{"compound": "table salt (NaCl)", "system": "ε = +2% along [001], all other strain components zero", "method": "GW (G₀W₀@PBEsol)", "calculated band gap [eV]": 7.91, "measured": "unstrained NaCl (NaCl structure, Fm-3m): band gap = 8.6 eV"}
{"compound": "lithium selenogallate (LiGaSe2)", "space_group": "#40", "method": "optB86b-vdW", "calculated band gap [eV]": 0.31, "measured": "LiGaSe2 (Pna21): band gap = 3.13 eV (295 K, optical transmittance)"}
{"compound": "β-gallium(II) selenide", "space_group": "#194", "system": "-2.25% equibiaxial strain in (0001)", "method": "PBE+D3(BJ)", "calculated band gap [eV]": 1.21, "measured": "unstrained GaSe (P63/mmc): band gap = 2.0 eV"}
{"compound": "PtNi3Ge4", "space_group": "P4/mmm", "system": "at 10 GPa", "method": "PW91", "calculated band gap [eV]": 0.00}
{"compound": "Cd4SSeTe2", "space_group": "P3m1", "system": "+1% uniaxial strain along [0001]", "method": "HSE06 hybrid DFT", "calculated band gap [eV]": 0.67}
{"compound": "germanium(II) sulfide (GeS)", "system": "nanosheet, -1.2% in-plane uniaxial strain perpendicular to the shortest lattice vector", "method": "HSEsol", "remark": "doubtful: the step to a band edge, which was taken from another method's bands, may not hold here", "calculated band gap [eV]": 1.92}
{"compound": "Mo2SSeTe2", "space_group": "#8", "system": "shear strain of +6.75% between the [100] and [010] directions", "method": "r2SCAN+rVV10", "calculated band gap [eV]": 0.58}
{"compound": "O3-type sodium thiochromite", "method": "B3LYP", "calculated band gap [eV]": 2.83}
{"compound": "Si2CGe", "space_group": "Pmn21", "system": "-0.75% biaxial strain in the (001) plane", "method": "revPBE+D3(BJ)+SOC", "calculated band gap [eV]": 0.00}
{"compound": "tungsten titanium vanadium oxide W2TiVO8", "space_group": "#71", "system": "+1.2% equibiaxial strain in (001)", "method": "HSE06 hybrid DFT", "remark": "not the ground state", "calculated band gap [eV]": 0.00}
{"compound": "caesium hexafluorotitanate (Cs2TiF6)", "space_group": "#164", "method": "DFT-LDA", "calculated band gap [eV]": 5.03}
{"compound": "tantalum chromium nitride TaCrN2", "space_group": "#156", "system": "moments aligned ferromagnetically", "method": "SCAN", "calculated band gap [eV]": 0.00}
{"compound": "Hg5S4Se", "space_group": "#44", "system": "constrained to the Cd5S4Se lattice", "method": "DFT-LDA", "calculated band gap [eV]": 0.00}
{"compound": "strontium zinc fluoride SrZnF4", "space_group": "#36", "system": "constrained to the BaZnF4 lattice", "method": "HSE06@PBE", "calculated band gap [eV]": 6.76}
{"compound": "gallium scandium nitride GaSc5N6", "space_group": "#187", "method": "GW (G₀W₀@PBEsol)", "calculated band gap [eV]": 2.23}
{"compound": "Bi2ClLaO4", "space_group": "#123", "system": "constrained to the YBi2O4Cl lattice", "method": "HSE06 hybrid DFT", "calculated band gap [eV]": 2.28, "measured": "unstrained Bi2ClLaO4 (P21/c): band gap = 2.79 eV (powder, optical absorption edge)"}
{"compound": "lutetium indium gallium selenide Lu2InGaSe6", "space_group": "#164", "system": "constrained to the Sc2InGaSe6 lattice", "method": "optB88-vdW", "calculated band gap [eV]": 0.00}
{"compound": "indium gallium aluminum nitride InGaAlN3", "space_group": "#156", "system": "-0.75% equibiaxial strain in (11-20)", "method": "HSE06@PBE", "calculated band gap [eV]": 2.37}
{"compound": "GeHfTe4", "space_group": "#36", "system": "+1.5% equibiaxial strain in (010)", "method": "HSE06@PBE", "calculated band gap [eV]": 0.54, "measured": "unstrained GeHfTe4 (Cmc21): band gap = 0.6 eV (UV-vis-NIR absorption)"}
{"compound": "gallium aluminum oxide Ga3AlO6", "space_group": "#8", "system": "-1.5% equibiaxial strain in (010)", "method": "HSE06@PBE", "calculated band gap [eV]": 4.72, "measured": "Al0.5Ga1.5O3 (alloy, monoclinic beta, C2/m): band gap = 5.15 eV (film, XPS energy loss onset)"}
{"compound": "hafnium zirconium titanium nitride HfZr2Ti2N5", "space_group": "#160", "method": "DFT (PBE)", "calculated band gap [eV]": 0.00}
{"compound": "gallium indium nitride GaIn3N4", "space_group": "#156", "system": "constrained to the GaY3N4 lattice", "method": "r2SCAN meta-GGA", "calculated band gap [eV]": 0.00}
{"compound": "C2GeSi2Sn", "space_group": "#156", "system": "[11-20] axis strained uniaxially by +1.6%", "method": "DFT (PBE)", "calculated band gap [eV]": 0.00}
{"compound": "MgCdGa4O8", "space_group": "F-43m", "system": "-1% biaxial strain in the (001) plane", "method": "DFT-LDA", "calculated band gap [eV]": 2.42}